Task: estimate the HSE06@PBE result for GaInO3 (C2/m) (at p = 4 GPa).
Answer: theoretical lowest direct band-gap energy E_dir 3.236 eV
In experiments on GaInO3 (β-Ga2O3 type, C2/m) at ambient pressure, the band gap is 3.3 eV (approximate).

Q: What does DFT-PBE give for TiGeC2 (P3m1) (in the TiSiC2 lattice)?
A: The theoretical lowest direct band-gap energy E_dir is 1.438 eV.

Q: What does DFT-PBE give for PbZrO3 (Pm-3m) (at 5 GPa)?
A: The theoretical lowest direct band-gap energy E_dir is 2.389 eV.

Q: What does GW (G0W0 from PBE) give for Ge4SSe2Te (Pm) (biaxial ε_∥ = +2%, (001) plane)?
A: The theoretical lowest direct band-gap energy E_dir is 1.061 eV.

Task: estimate the B3LYP+D3(BJ)-ATM result for Ga2PAs (R3m).
Answer: theoretical lowest direct band-gap energy E_dir 2.349 eV
Measurements on GaP0.5As0.5 (alloy, F-43m) find a smallest direct gap of 2.04 eV (polycrystal, 1e+17 carriers per cm³, 300 K, electroreflectance).

Task: estimate the GLLB-SC result for ZrHf4O10 (C2/m) (at p = 10 GPa).
Answer: theoretical lowest direct band-gap energy E_dir 6.664 eV

Q: What does DFT-r2SCAN give for LiHgO (C2/c) (at 2.5 GPa)?
A: The theoretical lowest direct band-gap energy E_dir is 1.812 eV.

Q: What does GW (G0W0 from PBE) give for 3C-AlN?
A: The theoretical lowest direct band-gap energy E_dir is 5.767 eV.
As measured, AlN (F-43m) has a smallest direct gap of 5.93 eV (film, spectroscopic ellipsometry).

Task: estimate the HSE06@PBE result for a two-dimensional (2D) nanosheet of TeI (isotropic in-plane strain of +0.75%).
Answer: theoretical lowest direct band-gap energy E_dir 1.517 eV

Q: What does DFT-PBEsol give for TiZrBa2O6 (Fm-3m) (biaxial ε_∥ = -1%, (001) plane)?
A: The theoretical lowest direct band-gap energy E_dir is 2.381 eV.

Task: estimate the HSEsol result for GeSb2S4 (R3m).
Answer: theoretical lowest direct band-gap energy E_dir 0.331 eV

Q: What does HSE06@PBE give for H3AlS3 (P212121)?
A: The theoretical lowest direct band-gap energy E_dir is 3.801 eV.

Task: estimate the HSE06+D3(BJ) result for RbK3SeO4 (R3m).
Answer: theoretical lowest direct band-gap energy E_dir 2.825 eV

Q: What does LDA+U give for Cd2Zn3SeTe4 (R3m) (at 1 GPa)?
A: The theoretical lowest direct band-gap energy E_dir is 0.456 eV.

Task: estimate the DFT-r2SCAN result for MgLaYO4 (I4mm) (at 6 GPa).
Answer: theoretical lowest direct band-gap energy E_dir 3.285 eV

Q: What does HSE06@PBE give for Mo2SSe2Te (P3m1) (-1.5% biaxial strain in the (0001) plane)?
A: The theoretical lowest direct band-gap energy E_dir is 1.831 eV.